Calculated properties

- LaYCuZn (space group F-43m): PBEsol+SOC (remark: without LO-TO splitting) highest-frequency Γ mode without LO–TO splitting 136 cm^-1
- Al3NP2 (space group P3m1): r²SCAN (remark: without LO-TO splitting) highest-frequency Γ mode without LO–TO splitting 692 cm^-1
- Mn2Ge (space group P6_3/mmc), under biaxial strain of -0.5% in the (0001) plane: HSE total magnetic moment per atom 2.77 μB per atom
- Sr2AsCl (space group R-3m), under biaxial strain of +3% in the (0001) plane: LDA static dielectric constant κ 15.4
- InS (space group R-3m), +3% shear strain between [11-20] and [0001]: SevenNet-0+D3(BJ) (machine-learned potential) (remark: without LO-TO splitting) highest-frequency Γ mode without LO–TO splitting 307 cm^-1; vs observed: unstrained InS (Pnnm): highest zone-centre phonon = 317.6 cm⁻¹ (single crystal, 300 K, Raman scattering)
- PtNi (space group R-3m), same cell size and shape as CuNi: CHGNet 0.3.0 (machine-learned potential) (remark: without LO-TO splitting) highest-frequency Γ mode without LO–TO splitting 342 cm^-1
- KMgCdInSe2S2 (space group C2): LDA ΔE_mix vs. Fmm2 KCd2InSe2S2 and Fmm2 KMg2InSe2S2 2.472 meV/atom
- ScMg3 (space group P6_3/mmc): AM05 theoretical bandgap 0.00 eV
- BaSe2 (space group I4/mcm): PBEsol on HSE06 bands with spin–orbit coupling one-third of the trace of the electron mobility tensor at 300 K 38.67 cm² V⁻¹ s⁻¹, basal-plane electron mobility at 300 K 48.65 cm² V⁻¹ s⁻¹, electron mobility parallel to c at 300 K 18.72 cm² V⁻¹ s⁻¹, isotropically averaged hole mobility (T = 300 K) 37.56 cm² V⁻¹ s⁻¹, mobility of holes parallel to the basal plane at T = 300 K 49.87 cm² V⁻¹ s⁻¹, μh,c (300 K) 12.96 cm² V⁻¹ s⁻¹
- CaPd5 (space group P6/mmm): GGA-PBEsol (remark: without LO-TO splitting) highest-frequency Γ mode without LO–TO splitting 280 cm^-1
- tetradymite (Bi2Te2S), strained +3.38% in shear between [1-100] and [0001]: M06-HF theoretical lowest direct band-gap energy E_dir 5.198 eV; vs observed: unstrained Bi2Te2S (R-3m): band gap = 0.22 eV (polycrystal, from the Seebeck coefficient against temperature)
- ScInAl2N4 (space group P-4m2): GGA-PBEsol elastic-constant Debye temperature TD 560.3 K
- KBr3 (space group R-3m): LDA theoretical bandgap 1.89 eV
- trigonal BaSi2 (space group P-3m1), under biaxial strain of -1.5% in the (11-20) plane: r²SCAN electronic DOS in a window of about ±0.2 eV centered on the Fermi energy 0.305 states/eV per atom, unscreened plasma energy averaged over polarisation directions 3.652 eV, E(ε) − E(0) 4.249 meV/atom, average in-plane stress (tensile positive) -1.754 GPa
- Cd3Zn4Se7 (space group R3m), under biaxial strain of +2% in the (0001) plane: HSE a-axis length 4.239 angstrom, unit cell dimension c 70.88 angstrom, density 5.201 g cm⁻³, mean nearest-neighbour (NN) spacing 2.527 angstrom, shortest Cd–X distance (X in the first shell) 2.630 angstrom, largest Cd–ligand distance in the first coordination shell 2.655 angstrom
- Hg2SnPbAs4 (space group I-42m), same cell size and shape as Hg2SnGeAs4: GGA-PBEsol electronic DOS in a window of about ±0.2 eV centered on the Fermi energy 0.141 states/eV per atom
- KInO2 (space group P63/mmc): HSE elastic modulus C33 173.4 GPa, elastic modulus C44 36.71 GPa, νH 0.278, longitudinal sound velocity vl (polycrystalline) 5.611 km s⁻¹, vt (polycrystal) 3.110 km s⁻¹, elastic-constant Debye temperature TD 423.3 K
- TlNO3 (space group R3m): rMS-RPBEl average volume per atom 20.7 Å³ per atom; vs observed: TlNO3 (Pnma): volume = 15.61 Å³/atom (300 K, diffraction)
- Ti2PdAgAl2 (space group P-6m2): GGA-PBEsol heat of formation -0.44 eV atom⁻¹
- RbSnInF6 (space group P1): r²SCAN (remark: doubtful) heat of formation -2.71 eV atom⁻¹
- CsCdTlF4 (space group I4mm): GW (G₀W₀@PBEsol) theoretical lowest direct band-gap energy E_dir 6.616 eV
- Pb3Sb2S4Te2 (space group R-3m): rVV10 lowest zone-center optical phonon frequency (negative if imaginary) 22.18 cm^-1
- ordered MgP0.5As1.5 (space group Cmc2_1): HSE theoretical lowest direct band-gap energy E_dir 1.544 eV, directional harmonic mean hole mass ⟨1/mh*⟩⁻¹ 0.248 m_0
- wurtzite ZnO (space group P6_3mc), under biaxial strain of +0.8% in the (10-10) plane: r²SCAN average volume per atom 12.0 Å³ per atom; vs observed: unstrained ZnO (P63mc): volume = 11.90 Å³/atom (298 K, diffraction)